Benchmark for K2CuGa3Se6 (C2/c)

Volume: calculated: BEEF-vdW 27.96 Å³/atom; vdW-DF3-opt2 26.19 Å³/atom; r²SCAN0 26.12 Å³/atom; optB88-vdW 26.67 Å³/atom; r²SCAN 26.34 Å³/atom; HSE06+D3 25.05 Å³/atom; GGA-PBE 27.39 Å³/atom; revPBE 28.58 Å³/atom; GGA-PBEsol 25.85 Å³/atom; B3LYP 28.07 Å³/atom; revPBE+D3 25.7 Å³/atom; PBE0 26.7 Å³/atom; RPBE 28.92 Å³/atom; r²SCANh 26.26 Å³/atom | experiment: 26.18 Å³/atom (293 K, diffraction)